formula  symmetry  system  theory  remark  result  measured
MgRhPdGa  F$\bar{4}$3m, no. 216  neutral Vac$_{\mathrm{Mg}}$, vs. pure elements, 32 atoms/cell  DFT (PBEsol)  -  formation enthalpy 1.7 eV  -
TaNb7N8  P-6m2  -  DFT (PBEsol)  -  E$_{f}$ -1.3 eV atom⁻¹  -
Rh$_{2}$NiGe  Fm$\bar{3}$m, no. 225  -  DFT (PBEsol)  -  magnetic moment per atom 0.2 μB/atom  saturation moment per atom 0.1425 μB (4.2 K, magnetization)
ScHf$_{2}$Co$_{4}$Si$_{4}$  C2/m, no. 12  Nb$_{\mathrm{Hf}}$, on 1 of 6 sublattice sites  DFT (PBEsol)  -  DOS near E$_{F}$ (about ±0.4 eV) 0.630 states/eV per atom  -
In$_{2}$Ga$_{4}$Te$_{5}$Se  Cm, no. 8  -  HSE06+D3  -  cell volume per atom 32 Å^3/atom  -
ordered YSe$_{0.25}$S$_{1.75}$  P1, no. 1  -  HSE06 hybrid DFT  -  bulk modulus 74 GPa  -
Ti$_{2}$MoCo  Fm$\bar{3}$m, no. 225  Sc$_{\mathrm{Ti}}$, on 1 of 16 sublattice sites  HSE06 hybrid DFT  -  energy of substitution 1.2 eV  -
orthorhombic silicon diselenide  -  Cd$_{\mathrm{Si}}$, on 1 of 12 sublattice sites  r²SCAN+D3(BJ)  -  cell spin magnetic moment 2 Bohr magnetons; highest spin moment of any atom 0.190 Bohr magnetons  -
cubic calcium hexafluorozirconate  -  (001) facet, 8.5-Å-thick slab  PET-OMAD-S+D3(BJ) (machine-learned potential)  -  surface formation energy 0.3 J m-2  -
Zr2PtNi2  P4/mbm  -  DFT (PBEsol)  without LO-TO splitting  highest phonon wavenumber at q = 0 (without LO–TO splitting) 277 cm-1  -
Mg$_{2}$Sc$_{2}$Zr  -  slab cut parallel to the (001) plane, ca. 11 Å thick, in the ordered crystal's own setting, outermost Mg sites occupied by Hg  DFT (PBEsol)  -  DOS near E$_{F}$ (about ±0.2 eV) 1.242 states/eV per atom  -
antipolar orthorhombic zirconia  -  (010) facet, 5.0-Å-thick slab  HSE06 hybrid DFT  -  calculated min. direct gap 5.299 eV  bulk ZrO2 (monoclinic, P21/c): smallest direct gap 5.3 eV (electron energy loss spectroscopy)
Ti$_{3}$C$_{2}$N  C2/m, no. 12  Hf$_{\mathrm{Ti}}$ (site 2 of 2), on 1 of 15 sublattice sites  r²SCAN+D3(BJ)-ATM+SOC  -  DOS near E$_{F}$ (about ±0.4 eV) 0.252 states/eV per atom  -
PtNi3Al6  P3m1  -  DFT (PBEsol)  without LO-TO splitting  highest phonon wavenumber at q = 0 (without LO–TO splitting) 390 cm-1  -
PbRu$_{2}$TiO$_{6}$  R3, no. 146  Bi$_{\mathrm{Pb}}$, on 1 of 4 sublattice sites  WC  doubtful: the smearing may have much effect on the result  DOS near E$_{F}$ (about ±0.4 eV) 0.634 states/eV per atom; spin polarisation near the Fermi level -20.29 %; cell spin magnetic moment 4.497 Bohr magnetons; highest spin moment of any atom 0.529 Bohr magnetons  -
SrCa3Pd2Ni2As8  Cm  -  DFT-LDA  doubtful: it includes the strain energy of another functional's geometry  E$_{mix}$ (ref. Sr$_{2}$PdNiAs$_{4}$ and Ca$_{2}$PdNiAs$_{4}$, both Amm2) 7.082 meV/atom  -
RuPd3Si3Ge  Pm  -  PET-MAD-S 1.6 (machine-learned potential)  -  E$_{f}$ -0.5 eV atom⁻¹  -
FeGa2Al6  P-62m  -  PBEsol+DMFT  -  calculated band-gap energy 0.0 eV  -
SnSi6C  P1  neutral C vacancy, 32-atom cell, from the pure elements  HSE06 hybrid DFT  doubtful: it includes the strain energy of another functional's geometry  formation enthalpy -0.8 eV  -
Cs2K2ZnBi2  R-3m  -  DFT-LDA  -  elastic stiffness constant C$_{33}$ 34.86 GPa; elastic stiffness constant C$_{44}$ 3.70 GPa; max. Γ phonon freq. (computed cell) 263.3 cm-1; Poisson's ratio (Voigt–Reuss–Hill average) 0.309; polycrystalline longitudinal sound velocity 2.288 km s⁻¹; transverse elastic wave velocity in the polycrystal 1.202 km s⁻¹  -
LiCrBr$_{4}$  P2/m, no. 10  -  TASK  -  magnetic moment per atom 0.5 μB/atom  -
CaVO$_{3}$  -  slab cut parallel to the (100) plane, around 8 angstroms thick, outermost oxygen swapped out for sulfur  HSE12s  -  magnetic moment per atom 0.2 μB/atom  -
In3Ga4Ge2  P-62m  (10-10) surface, 18.8 Å film  r2SCAN meta-GGA  -  DOS near E$_{F}$ (about ±0.2 eV) 0.383 states/eV per atom  -
full-Heusler MnFe$_{2}$Si  -  -  AM05  -  DOS near E$_{F}$ (about ±0.4 eV) 0.852 states/eV per atom; highest spin moment of any atom 2.321 Bohr magnetons  -